First-principles data

| formula | space group | case | method | result | observed |
|---|---|---|---|---|---|
| LuGa2Al4P7 | Imm2 | at 0.5 GPa | LAK | calculated minimum direct energy gap 1.910 eV | - |
| Ca2PtO4 | Cmmm | - | hybrid DFT (HSE06) | calculated minimum direct energy gap 3.477 eV | - |
| R-niobium pentoxide | - | +2% isotropic strain within the (010) plane | LAK | calculated minimum direct energy gap 3.424 eV | unstrained Nb2O5 (orthorhombic, Pbam): band gap 3.5 eV |
| orthorhombic iron disilicide | - | under biaxial strain of +3% in the (100) plane, other dimensions fixed | PBEsol0 | calculated minimum direct energy gap 2.337 eV; strain energy Es 35.68 meV/atom; average in-plane stress (tensile positive) 14.99 GPa | unstrained FeSi2 (beta-FeSi2, Cmce): smallest direct gap 0.89 eV (single crystal, 80 K, photoconductivity) |
| CdBr2 | - | sheet, +2% uniaxial strain in its plane, at right angles to a shortest lattice vector | DFT (r2SCAN) | calculated minimum direct energy gap 3.883 eV | - |
| Na2AgTlF6 | R3 | external pressure of 2.5 GPa | hybrid DFT (HSE06) | calculated minimum direct energy gap 2.892 eV | - |
| K7Au5Sb4O16 | P2 | constrained to the K7Ag5Sb4O16 lattice | r2SCANh | calculated minimum direct energy gap 2.245 eV | - |
| C2H4N2O2 | P2_1/c | external pressure of 1.5 GPa | HLE17 | calculated minimum direct energy gap 4.165 eV | - |
| Zn2Hg2SSe3 | P3m1 | under biaxial strain of +2.4% in the (0001) plane, other dimensions fixed | B3PW91 | calculated minimum direct energy gap 1.025 eV | - |
| Rb2CaBr2I2 | I4/mmm | constrained to the Rb2CaCl2I2 lattice | hybrid DFT (HSE06) | calculated minimum direct energy gap 5.231 eV | - |
| C4H5N2O3P | P2_1/c | - | rVV10 | calculated minimum direct energy gap 2.623 eV | - |
| CuCdAlTe3 | Cm | - | vdW-DF-cx | calculated minimum direct energy gap 0.581 eV | - |
| AgHgSI | Pmma | +0.8% isotropic strain within the (001) plane | hybrid DFT (HSE06) | calculated minimum direct energy gap 2.371 eV; hole conductivity effective mass (directional harmonic mean) 1.308 m_e | - |
| Rb3CoH6 | Fm-3m | - | hybrid DFT (HSE06) | calculated minimum direct energy gap 4.467 eV | - |
| PbSnCd2Se4 | R3m | - | GW (G0W0@r2SCAN) | calculated minimum direct energy gap 0.802 eV | - |
| Ga2Al5P7 | R3m | - | hybrid DFT (HSE06) | calculated minimum direct energy gap 3.017 eV | - |
| Cd2Be4Se3Te3 | P3m1 | +0.8% isotropic strain within the (0001) plane | GAM | calculated minimum direct energy gap 0.564 eV | - |
| NaNCO | Cmcm | external pressure of 8 GPa | HSE06+D3 | calculated minimum direct energy gap 6.398 eV | - |
| selenium dioxide | Pmc2_1 | +2% isotropic strain within the (010) plane | HSE06+D3 | calculated minimum direct energy gap 5.317 eV; median of the energy distribution of optical transitions 9.086 eV; strain energy Es 2.197 meV/atom; average in-plane stress (tensile positive) 1.407 GPa | - |
| tristrontium dibismuthide | R-3c | - | hybrid DFT (HSE06) | calculated minimum direct energy gap 1.010 eV | - |
| BaSiS3 | C2/m | on the lattice of BaSiSe3 | DD-RSH-CAM | calculated minimum direct energy gap 5.127 eV | - |
| K6ZnCdH10 | I-42m | - | rSCAN | calculated minimum direct energy gap 4.052 eV | - |
| GaAl3P2Sb2 | Cm | +2% isotropic strain within the (001) plane | AM05 | calculated minimum direct energy gap 0.239 eV | - |
| C2H5O3Re | P2_1/c | external pressure of 1.5 GPa | DFT-LDA | calculated minimum direct energy gap 3.547 eV | - |
| Ga5Al3TeSe7 | P3m1 | -1.5% biaxial strain in the (0001) plane | LC-ωPBE | calculated minimum direct energy gap 5.947 eV | - |
| KSnAs | P6_3mc | under biaxial strain of +2% in the (10-10) plane, other dimensions fixed | GW (G0W0@PBEsol) | calculated minimum direct energy gap 0.423 eV | - |
| C2H18CdN2O12S2 | P-1 | - | DD-RSH-CAM | calculated minimum direct energy gap 10.05 eV | - |
| wolframite-type magnesium tungstate | P2/c | -1.5% axial strain in the [010] direction | hybrid DFT (HSE06) | calculated minimum direct energy gap 5.040 eV; strain energy Es 1.435 meV/atom; σ_uniaxial (tensile > 0) -2.744 GPa | unstrained MgWO4 (wolframite, P2/c): band gap 4.06 eV (direct, optical absorption) |
| beta-krypton difluoride | - | - | HSE06+D3(BJ) | calculated minimum direct energy gap 5.125 eV | - |
| PdO2F2 | P-1 | - | MS1 | calculated minimum direct energy gap 1.511 eV | - |
| mercuric oxide | P3_221 | +0.75% isotropic strain within the (10-10) plane | HSE06+D3 | calculated minimum direct energy gap 2.840 eV; strain energy Es 0.104 meV/atom; average in-plane stress (tensile positive) 0.380 GPa | - |
| Cu2LaYS4 | I-4m2 | - | DFT (PBEsol) | calculated minimum direct energy gap 0.717 eV | - |